DFT results

We ran PBEsol on Al3GaInN7Y2 in #8 and found that its calculated smallest direct gap is 1.909 eV.
When HfTiSi4 in F222 (+2.4% biaxial strain in the (001) plane) is calculated with r2SCAN (remark: doubtful), the energy relative to the unstrained cell is 15.65 meV/atom.
When Fe3Ni5 in #166 ((0001)-plane biaxial strain: +0.8%) is calculated with PBEsol, the density of states within about 0.2 eV of the Fermi level is 0.897 states/eV per atom, the spin polarisation near the Fermi level is -53.50 %, the largest spin moment on one atom is 2.517 μB, the energy relative to the unstrained cell is 1.864 meV/atom and the mean in-plane stress, positive in tension is 3.530 GPa.
We ran PBEsol on CdHgSTe in #160 and found that its lowest optical phonon at the zone centre (negative if imaginary) is 19.41 cm⁻¹.
When Mg2PbTe4Zn in #6 (cell parameters taken from Mg2HgZnTe4) is calculated with PBEsol (remark: doubtful: the gap is so narrow that the bands may be inverted), the hole mass (harmonic mean over directions) is 0.330 m_e.
When In2Al4As5Sb in P3m1 is calculated with rSCAN, the mean electron mass is 0.10 electron masses.
When AlAs4In5Sb2 in #156 is calculated with MS1, the calculated band gap is 0.0 eV.
We ran SevenNet-l3i5 (machine-learned potential) on Co4Hf3V in #123 ((001)-plane biaxial strain: +2%) and found that its energy relative to the unstrained cell is 5.571 meV/atom and its mean in-plane stress, positive in tension is 3.200 GPa.
When Cl3OP in #31 is calculated with r²SCAN+D4, the mean electron mass is 1.51 electron masses.
We ran PBEsol on dicobalt boride (Co2B) in #140 ((001)-plane biaxial strain: -1.2%) and found that its energy relative to the unstrained cell is 3.625 meV/atom and its mean in-plane stress, positive in tension is -6.130 GPa.
When Sb2V3 in #166 is calculated with MACE-MPA-0 (machine-learned potential), the volume is 18 Å³ per atom.
When indium sesquioxide (In2O3) in #36 ((001)-plane biaxial strain: +1.5%) is calculated with GW (G0W0 from HSE06), the calculated band gap is 3.4 eV. Experimentally, unstrained In2O3 (Ia-3) has an optical gap of 3.7 eV.
We ran LDA on C2Hf3Sb in #194 ((0001)-plane biaxial strain: +1.5%) and found that its density of states within about 0.4 eV of the Fermi level is 0.352 states/eV per atom, its energy relative to the unstrained cell is 7.119 meV/atom and its mean in-plane stress, positive in tension is 5.039 GPa.
When Br6CaPbTl2 in #225 is calculated with PET-OMAD-S (machine-learned potential), the energy of formation is -1.2 eV per atom.
We ran vdW-DF2 on Co4NbW in #216 and found that its density of states within about 0.2 eV of the Fermi level is 1.882 states/eV per atom, its spin polarisation near the Fermi level is -7.70 % and its largest spin moment on one atom is 0.247 μB.
When HfN8Si5 in #82 is calculated with vdW-DF3-opt2 (remark: doubtful), the hole mass (harmonic mean over directions) is 2.071 m_e.
We ran r2SCAN on Au2CuAgIn4Te8 in Amm2 and found that its longest distance from Ag to its first shell of neighbours is 2.763 Å.
We ran r2SCAN on Au2BiIn in #123 and found that its lattice constant a is 4.106 Å, its lattice constant c is 5.802 Å, its density is 12.19 g/cm³, its mean distance to the nearest neighbour is 2.901 Å, its shortest distance from Au to its first shell of neighbours is 2.901 Å and its longest distance from Au to its first shell of neighbours is 2.903 Å.
When MnCo2Al3 in P4/mmm is calculated with PBEsol, the net moment is 0.3 μB per atom.
When Sr2UCu2S5 in C2/m (+4.5% shear strain between [001] and [010]) is calculated with HSE06, the net moment is 0.2 μB per atom.
When platinum disulphide (PtS2) in #166 (at 6 GPa) is calculated with vdW-DF2, the volume is 21 Å³ per atom. In experiments on PtS2 (P-3m1) at ambient pressure, the volume is 18.26 Å³/atom (diffraction).
We ran PBEsol on C4Co4PbSr in #97 and found that its energy of formation is 0.4 eV per atom.
When CoCrLi2O4 in #12 (uniaxial strain ε = +0.5% along [001]) is calculated with WC, the net moment is 0.0 μB per atom.
When AuCuNi6 in #10 is calculated with LDA, the net moment is 0.4 μB per atom.
When dilithium peroxide (LiO) in #194 (wurtzite starting geometry) is calculated with PBEsol, the energy of formation is -0.9 eV per atom. In the lab, Li2O2 (hexagonal, P63/mmc) shows a formation enthalpy of -636 kJ/mol.
We ran PBEsol on Al4Pt5Rh in #123 and found that its volume is 14 Å³ per atom.
We ran AM05 on As2Au2BaPb in #164 (cell parameters taken from BaCaAu2As2) and found that its calculated band gap is 0.0 eV.
When As2Te5 in #12 is calculated with r²SCAN+D3(BJ), the shortest distance from Te to its first shell of neighbours is 2.671 Å and the longest distance from Te to its first shell of neighbours is 2.991 Å.
We ran PBEsol on C11b PdTi2 and found that its density of states within about 0.2 eV of the Fermi level is 0.621 states/eV per atom and its mean Fermi velocity is 4.233 10⁵ m/s.
We ran r2SCAN on In3Ir2RhZr3 in #189 (cell parameters taken from Zr3Ir2RhAl3) and found that its density of states within about 0.2 eV of the Fermi level is 0.477 states/eV per atom.
We ran MS-PBEl on Ag2AuSb4 in #12 and found that its density of states within about 0.2 eV of the Fermi level is 0.474 states/eV per atom.
We ran HSE06 on Pt2Mo-type VNi2 in Immm (+3.6% biaxial strain in the (001) plane) and found that its density of states within about 0.2 eV of the Fermi level is 0.667 states/eV per atom, its mean Fermi velocity is 4.603 10⁵ m/s, its energy relative to the unstrained cell is 34.93 meV/atom and its mean in-plane stress, positive in tension is 13.35 GPa.